crystal  space group  system  measured  method  result
lanthanum magnesium germanide La₂Mg₃Ge₃  Pnma, No. 62  -  -  DFT-r2SCAN  theoretical VBM–CBM gap 0.00 eV
CaSiO₃  P2₁/m, No. 11  -  CaSiO3 (pseudo-wollastonite): formation enthalpy -377.4 kcal/mol  DFT-r2SCAN  enthalpy of formation -3.16 eV per atom
Mn₆SiB₂  Immm, No. 71  -  -  DFT-r2SCAN  ρ_calc 6.66 g/cm³; decomposition energy (negative if stable) 84 meV atom⁻¹; cohesive energy per atom 4.29 eV per atom; electronic density of states at the Fermi level N(EF) 0.43 per eV per atom
GaTi2SiN5  P21/c  -  -  DFT-r2SCAN  theoretical VBM–CBM gap 0.96 eV
Y2GeTe4  C222  -  -  r2SCAN+rVV10  volume per atom 32.8 Å³/atom
FeO  Pnma  -  FeO (Fm-3m): ordered moment 4.03 μB (for Fe, for the composition Fe₀.₉₉O, at 8 K, by neutron diffraction, on a powder)  r2SCAN+U  maximum magnetic moment on an individual atom 3.31 μB; volume magnetization μ0M 0.00 T; energy advantage of parallel spin alignment over the best alternative arrangement -73.8 meV per magnetic atom
bismuth molybdenum oxide Bi₂MoO₅  Cmmm, No. 65  -  -  r2SCAN+rVV10  enthalpy of formation -1.50 eV per atom
BaCa₂MnPHF₄  P4/nmm, No. 129  (104) surface  -  DFT-r2SCAN  IP 3.12 eV